First-principles data

With HSEsol, we obtain for RbCeOSe (Pmm2) (+3.6% biaxial strain in the (001) plane) a net magnetization of 0.25 μB per atom. With PBEsol, we obtain for rhombohedral Zn2SnSiO6 (R3) (+1.6% biaxial strain in the (0001) plane) a calculated band-gap energy of 2.06 eV. With PW91, we obtain for w-indium(III) nitride a mean atomic volume of 16.1 A^3/atom. When InN (P63mc) is measured, the volume is 15.39 Å³/atom (diffraction). With PBEsol, we obtain for orthorhombic CuHfTiBi3 (Pmm2) (on the lattice of CuHfTiSb3) a mean nearest-neighbour (NN) spacing of 2.801 angstrom and a mean first-shell distance at the Bi site of 2.829 angstrom. Calculations on orthorhombic SnSi2O6 (C222) (on the lattice of GeSi2O6) with PBEsol (remark: doubtful) yield a hole effective mass (harmonic mean over directions) of 2.059 m₀. Calculations on BaCaZr2O6 (P4/mmm) with WC yield an electron band mass of 0.49 m₀. With PET-OMat-S (machine-learned potential), we obtain for rhombohedral BeMg3Hg3S7 (R3m) a min. optical phonon freq. at Γ (imag. as negative) of 18.70 cm^-1. Calculations on Zn2SSe (P-4m2) (+2.25% biaxial strain in the (001) plane) with PBEsol yield a mean atomic volume of 21.0 A^3/atom. Calculations on CaGeF4 (P4/nmm) with PET-MAD-S 1.6+D3(BJ) (machine-learned potential) yield a min. optical phonon freq. at Γ (imag. as negative) of -134.0 cm^-1. Calculations on LiNbO3-type magnesium metastannate (-3% uniaxial strain along [0001], other dimensions held) with rigid-ion Morse (force field) yield a min. optical phonon freq. at Γ (imag. as negative) of 198.6 cm^-1. With PBE0@PBE, we obtain for Mg3SSe2 (Imm2) a calculated direct gap E_g,dir of 4.409 eV. Calculations on In3SbS3 (R3c) with PBEsol yield a ρ_calc of 5.414 g/cm³, a mean nearest-neighbour (NN) spacing of 2.620 angstrom, an a-axis length of 11.25 angstrom, a lattice constant c of 9.441 angstrom and an average of the 3 shortest interatomic distances from the In site of 2.597 angstrom. Calculations on monoclinic TaPtS4 (P2/m) with PBE+D3(BJ) (remark: without LO-TO splitting) yield a highest optical phonon frequency at Γ of 346 cm^-1. With PBE+D3(BJ), we obtain for trigonal Hf3Ta2S6Se4 (P3m1) (-1.2% biaxial strain in the (0001) plane) a near-Fermi-level density of states (DOS, window half-width ≈ 0.4 eV) of 0.301 states/eV per atom, an E_strained − E_unstrained of 3.080 meV/atom and a mean in-plane normal stress in the tension-positive convention of -1.817 GPa. With PBEsol, we obtain for tetragonal InGaN2 (P-4m2) a calculated band-gap energy of 0.28 eV. In experiments on In0.5Ga0.5N (alloy, wurtzite, P63mc), the band gap is 1.75 eV (film, 295 K, optical absorption). With PBEsol, we obtain for rhombohedral RuNiGe4 (R-3m) (+2% uniaxial strain along [11-20], other dimensions held) a near-Fermi-level density of states (DOS, window half-width ≈ 0.2 eV) of 0.510 states/eV per atom, an E_strained − E_unstrained of 2.820 meV/atom and a uniaxial stress (+ tensile, − compressive) of 2.999 GPa. Calculations on tetragonal LaB12Si (P4/mmm) with PBEsol yield a ΔH_f of -0.03 eV/atom. With PBE, we obtain for Heusler Co2FeSi a ΔH_f of -0.36 eV/atom. In the lab, it shows a formation enthalpy of -154 kJ/mol (powder, 298 K, high-temperature direct synthesis calorimetry). With TASK, we obtain for rhombohedral Li8HfO6 (R-3) a hole effective mass (harmonic mean over directions) of 1.501 m₀. With PBE+D3(BJ), we obtain for hexagonal gallium(II) sulfide (P-6m2) (remark: without LO-TO splitting) a highest optical phonon frequency at Γ of 360 cm^-1. Measurements on GaS (hexagonal layered, P63/mmc) find a highest zone-centre phonon of 360 cm⁻¹ (300 K, Raman spectroscopy). Calculations on LaNd3Zr4O14 (R-3m) with CHGNet 0.3.0 (machine-learned potential) yield a mean atomic volume of 14.4 A^3/atom. Calculations on Zn3S2Se (P3m1) (-4.5% biaxial strain in the (0001) plane) with PBEsol yield a calculated band-gap energy of 1.30 eV. With PW91, we obtain for orthorhombic Fe2RhCo (Cmmm) (+1.5% biaxial strain in the (100) plane) a net magnetization of 2.09 μB per atom. With WC, we obtain for fluorite-type silicon dioxide (Fm-3m) (remark: doubtful: it includes the strain energy of another functional's geometry) a total-energy difference E − E_P1 of 1141 meV/atom.